First-principles data

Crystal & Symmetry & Case & Method & Remark & Result & lab value \\
\hline
Co$_{2}$HfSi$_{2}$ & I4/mmm & - & PBEsol+DMFT & - & largest lasting moment of a d shell in the paramagnet 0.131 μB; largest instantaneous moment of a d shell 1.347 μB; mass enhancement of the quasiparticles 1.229 & - \\
rock-salt NbC & - & - & rev-vdW-DF2 & - & density of states within about 0.2 eV of the Fermi level 0.371 states/eV per atom; mean Fermi velocity 8.008 10⁵ m/s & - \\
ZrMo$_{2}$Se$_{8}$ & P$\bar{3}$m1 & - & PET-OMAD-S+D3(BJ) (machine-learned potential) & doubtful: it relaxed to a cell whose proportions differ from the given one's by over 8% & volume 25.7 Å³ per atom & - \\
Ca$_{2}$HgO$_{3}$ & R$\bar{3}$m & - & mTASK & - & calculated smallest direct gap 3.919 eV & - \\
AuCu$_{5}$In$_{2}$ & I4/mmm & - & HSE06 hybrid DFT & - & density of states within about 0.2 eV of the Fermi level 0.229 states/eV per atom & - \\
TaSi2C3 & P3m1 & -1% uniaxial strain along [0001] & r2SCAN meta-GGA & - & lattice constant a 3.170 Å; lattice constant c 7.970 Å; density 6.541 g/cm³; mean distance to the nearest neighbour 1.926 Å; shortest distance from C to its first shell of neighbours 1.892 Å; longest distance from C to its first shell of neighbours 2.146 Å & - \\
In$_{2}$GaTe$_{2}$Se & P$\bar{3}$m1 & - & SevenNet-0 (machine-learned potential) & - & shear modulus (Hill average) 14.38 GPa; Young's modulus (Hill average) 38.66 GPa; elastic constant C11 58.61 GPa; elastic constant C12 28.03 GPa; elastic constant C13 36.32 GPa; elastic constant C33 55.09 GPa & - \\
InGa$_{3}$PSb$_{3}$ & P3m1 & - & GAM & - & shear modulus (Hill average) 25.11 GPa; Young's modulus (Hill average) 62.02 GPa; elastic constant C11 71.55 GPa; elastic constant C12 25.88 GPa; elastic constant C13 15.35 GPa; elastic constant C33 96.07 GPa & - \\
IrGe$_{2}$ & Pnnm & - & GGA-PBEsol & without LO-TO splitting & highest zone-center phonon frequency 270 cm⁻¹ & - \\
VPd & Pmma & ε_[100] = -0.75%, uniaxial & r2SCAN meta-GGA & - & lowest optical phonon at the zone centre (negative if imaginary) 55.44 cm⁻¹ & - \\
SrAl2O4 & C2 & +0.75% biaxial strain in the (010) plane & GGA-PBEsol & - & volume 13.8 Å³ per atom & unstrained SrAl2O4 (P21): volume 13.71 Å³/atom (diffraction) \\
Mn2Ge & P63/mmc & - & GGA-PBEsol & - & density of states within about 0.2 eV of the Fermi level 0.936 states/eV per atom; spin polarisation near the Fermi level -19.95 %; largest spin moment on one atom 2.165 μB & - \\